First-principles data

Within PBE, tetragonal Ca2TiSiO6 (space group P4/mmm) (ε_[110] = +1%, uniaxial) is found to have a hole mass (harmonic mean over directions) of 1.087 m_e. A sheet of Sn2GeMgO4 was studied in r2SCAN+rVV10, where its hole mass (harmonic mean over directions) equals 4.567 m_e. tetragonal PbMgSSe (space group P4/mmm) was studied in LDA, where its theoretical band gap equals 0.0 eV. orthorhombic CuSbS2 (space group Pnma) (under +5.4% shear between [100] and [001]) was studied in PBEsol, where its hole mass (harmonic mean over directions) equals 0.973 m_e, its energy relative to the unstrained cell equals 5.018 meV/atom and its shear stress equals 1.482 GPa. Within LDA, monoclinic Ba8NBi4F (space group C2/m) is found to have a lattice constant a of 18.92 Å, a lattice constant b of 5.281 Å, a lattice constant c of 10.51 Å, a density of 6.474 g/cm³, a mean distance to the nearest neighbour of 2.988 Å and a β of the conventional cell of 106.1 °. tetragonal AuI (gold iodide) (space group P42/ncm) was studied in optB88-vdW, where its volume equals 33 Å³/atom. Experimentally, it has a volume of 32.48 Å³/atom (diffraction). trigonal ZrMoN2 (zirconium molybdenum nitride) (space group P-3m1) was studied in LDA (remark: doubtful), where its density of states within about 0.2 eV of the Fermi level equals 0.314 states/eV per atom. Within PBEsol, tetragonal CaNi2P2 (calcium nickel phosphide) (space group I4/mmm) is found to have a lowest optical phonon at the zone centre (negative if imaginary) of 139.0 cm⁻¹. orthorhombic WVO4 (tungsten vanadium oxide) (space group Cmmm) (ε_biax = +0.5% in the (010) plane) was studied in MACE-MPA-0 (machine-learned potential) (remark: doubtful: it relaxed to a cell whose proportions differ from the given one's by over 8%), where its volume equals 12 Å³/atom. Within r2SCAN+rVV10, a sheet of HfSnSe2Te2 is found to have a density of states within about 0.2 eV of the Fermi level of 0.227 states/eV per atom. monoclinic Ca4SnPbO8 (calcium tin lead oxide) (space group P2/m) (ε_biax = -3% in the (100) plane, all other strains zero) was studied in r²SCAN, where its theoretical band gap equals 2.7 eV. monoclinic TaNbCN (space group Cm) (ε_[100] = +2.4%, uniaxial) was studied in optB88-vdW, where its volume equals 11 Å³/atom.